Computed values

At the DFT-PBEsol level, In2AlP2As [Cm] shows an atomic volume of 24.4 Å^3/atom.
At the DFT-r2SCAN level, Ta2PtAl3 [R-3m] shows a cell length a of 5.147 Å, a c-axis lattice parameter of 12.11 Å, a mass density of 11.44 g/cc and an average nearest-neighbour interatomic distance of 2.643 Å.
At the DFT-r2SCAN level, BeHgMgS3 [Imm2] shows a theoretical minimum direct band gap of 1.984 eV.
According to DFT-PBEsol, CaLaAuCd [F-43m] has a lowest optical phonon frequency at Γ (imaginary shown as negative) of 50.32 1/cm.
According to DFT-PBEsol, TiTe3 [P4/mmm] (+2% biaxial strain in the (110) plane) has a strain along the (110) plane normal of -0.469 %.
According to MACE-MPA-0 (machine-learned potential), Mg2SnHg2S5 [R3m] has a formation energy per atom of -0.61 eV atom⁻¹.
According to DFT-PBEsol, rock-salt CdO (+1% biaxial strain in the (110) plane) has a theoretical energy band gap of 0.00 eV. Measurements on CdO (Fm-3m) find an optical gap of 2.29 eV (polycrystal, direct, Burstein-shifted, electron concentration 0.9 to 1.6e20 cm-3, photocurrent quantum yield spectra).
At the DFT-HSE06 level, HfAu4Cd [C2/m] shows an electronic DOS in a window of about ±0.2 eV centered on the Fermi energy of 0.272 states/eV per atom.
At the GFN1-xTB (tight binding) level, In2Al3P5 [R3m] (+1.5% biaxial strain in the (10-10) plane) shows an atomic volume of 23.8 Å^3/atom.
At the vdW-DF level, CrAs2 [P-6m2] shows a bulk modulus B0 of 75 GPa.
According to vdW-DF, CH4 [I-43m] (remark: doubtful) has a direction-averaged hole mass mh (harmonic mean) of 2.507 m_e.
At the PBEsol+SOC level, Ba3Ce4O9 [R3] shows an electronic DOS in a window of about ±0.4 eV centered on the Fermi energy of 1.205 states/eV per atom, a maximum spin magnetic moment on a single atom of 0.874 Bohr magnetons and a magnitude of the largest atomic orbital magnetic moment of 0.486 Bohr magnetons.
According to MACE-MPA-0 (machine-learned potential), HfZrCu2Ga2 [P-6m2] (+0.5% uniaxial strain along [0001]) has an atomic volume of 16.4 Å^3/atom.
According to DFT-HSE06, La2Pd [R-3m] has an electronic DOS in a window of about ±0.2 eV centered on the Fermi energy of 0.922 states/eV per atom and a mean Fermi speed of 4.743 10⁵ m/s.
According to PET-OMat-S (machine-learned potential), NaMnO2 [P2/c] (-1.5% uniaxial strain along [001]) has an atomic volume of 11.3 Å^3/atom. Experiment gives unstrained NaMnO2 (C2/m) a volume of 10.70 Å³/atom (diffraction).
According to SOGGA, CdAg3 [Pm-3m] has an atomic volume of 17.1 Å^3/atom.
At the PET-OMat-S (machine-learned potential) level, Sc5PdGe4 [P4/mmm] shows a bulk modulus B0 of 80 GPa.
At the DFT-PBEsol level, Mn2CrGeS6 [R3] shows a cell length a of 5.876 Å, a c-axis lattice parameter of 15.68 Å, a mass density of 4.536 g/cc, an average nearest-neighbour interatomic distance of 2.273 Å, a minimum distance from Ge to its nearest neighbors of 2.391 Å and a distance from Ge to its farthest first-shell neighbor of 2.469 Å.
According to rev-vdW-DF2, W2MoGe2Si4 [Fmm2] (+1.5% shear strain between [001] and [100]) has an electronic DOS in a window of about ±0.2 eV centered on the Fermi energy of 0.143 states/eV per atom, an E_strained − E_unstrained of 1.326 meV per atom and a tangential stress of 1.971 GPa.
According to r2SCAN+D3(BJ), Zr3TiS8 [R-3m] (at 2 GPa) has an atomic volume of 21.3 Å^3/atom.
At the DFT-PBEsol level, Sr4AgCu3 [Pmm2] (-1% uniaxial strain along [100]) shows an electronic DOS in a window of about ±0.2 eV centered on the Fermi energy of 0.555 states/eV per atom, an E_strained − E_unstrained of 0.269 meV per atom and a uniaxial tensile stress (negative in compression) of -0.290 GPa.
According to vdW-DF-cx, BaScPd2Sb2 [P-3m1] (remark: doubtful: it includes the strain energy of another functional's geometry) has a formation energy per atom of -1.00 eV atom⁻¹.
At the r2SCAN+rVV10 level, Sn2ZnCdTe4 [P3m1] (-1% biaxial strain in the (0001) plane) shows a cell length a of 4.288 Å, a c-axis lattice parameter of 17.18 Å, a mass density of 5.619 g/cc, an average nearest-neighbour interatomic distance of 2.762 Å, a minimum distance from Te to its nearest neighbors of 2.593 Å and a distance from Te to its farthest first-shell neighbor of 2.933 Å.
At the SOGGA level, MnFe4Ni15 [P4/mmm] shows an electronic DOS in a window of about ±0.4 eV centered on the Fermi energy of 0.859 states/eV per atom, an electron spin polarization in an energy window around EF of -45.55 % and a maximum spin magnetic moment on a single atom of 3.304 Bohr magnetons.
At the rev-vdW-DF2 level, In2S2Te [R3m] (-0.75% uniaxial strain along [0001]) shows an electronic DOS in a window of about ±0.2 eV centered on the Fermi energy of 0.281 states/eV per atom, an E_strained − E_unstrained of 0.186 meV per atom and a uniaxial tensile stress (negative in compression) of -0.238 GPa.
At the DFT-HSE06 level, Cs2KAsF6 [Fm-3m] shows an atomic volume of 20.2 Å^3/atom.
According to DFT-r2SCAN, PbHgSe2 [P3m1] has an atomic volume of 30.2 Å^3/atom.
According to BLYP, Fe2WCSn [P4/mmm] (+1% biaxial strain in the (001) plane) has an electronic DOS in a window of about ±0.2 eV centered on the Fermi energy of 0.605 states/eV per atom, an electron spin polarization in an energy window around EF of -47.42 % and a maximum spin magnetic moment on a single atom of 1.928 Bohr magnetons.
At the RPA@r2SCAN level, Cr3C2 [P4/mbm] (remark: doubtful: it includes the strain energy of another functional's geometry) shows a formation energy per atom of 0.16 eV atom⁻¹. Experiment gives Cr3C2 (orthorhombic, Pnma) a formation enthalpy of -0.182 eV/atom (298 K).
According to DFT-HSE06, Pt3Al [Cmmm] has an electronic DOS in a window of about ±0.2 eV centered on the Fermi energy of 0.277 states/eV per atom and a mean Fermi speed of 6.904 10⁵ m/s.
According to SCAN, AuZn2Ga [P4/mmm] has an electronic DOS in a window of about ±0.2 eV centered on the Fermi energy of 0.256 states/eV per atom and a mean Fermi speed of 10.24 10⁵ m/s.
According to DFT-r2SCAN, Ta3V4 [I4/mmm] has a formation energy per atom of 0.03 eV atom⁻¹.